DFT results

We ran r2SCAN on Na6Si2O7 in P2/c, #13 (+2% biaxial strain in the (001) plane) and found that its computed smallest direct gap is 4.059 eV.
We ran PBEsol on GaBP2 in P3m1, #156 (+1.6% biaxial strain in the (11-20) plane) (remark: doubtful: the gap is so narrow that the bands may be crossed or inverted) and found that its computed smallest direct gap is 0.418 eV.
We ran HSE06 on LaAlSiO in P63mc, #186 (at 2.5 GPa) and found that its computed smallest direct gap is 1.550 eV and its hole mass (harmonic mean over directions) is 0.611 m_e.
When indium gallium aluminum phosphide (InGa2Al3P6) in R3, #146 is calculated with HSE06, the computed smallest direct gap is 2.517 eV.
We ran HSE06+D3 on SbSe2 in C2/m, #12 (on the lattice of AsSe2) (remark: doubtful: the cell's symmetry or starting geometry may have kept it from a lower structure) and found that its computed smallest direct gap is 1.495 eV.
We ran HSE06 on sillimanite (Al2SiO5) in Pnma and found that its computed smallest direct gap is 7.257 eV and its median energy of the optical transitions is 15.19 eV. In experiments on it, the band gap is 9.1 eV (single crystal, XPS valence edge plus core-level electron energy loss onset).
We ran TASK on Hf2ZrS4Se2 in P-3m1, #164 and found that its computed smallest direct gap is 1.706 eV.
When ZnTl3AsSe4 in P1, #1 (+0.5% biaxial strain in the (001) plane) is calculated with PBEsol+D3(BJ), the computed smallest direct gap is 0.200 eV.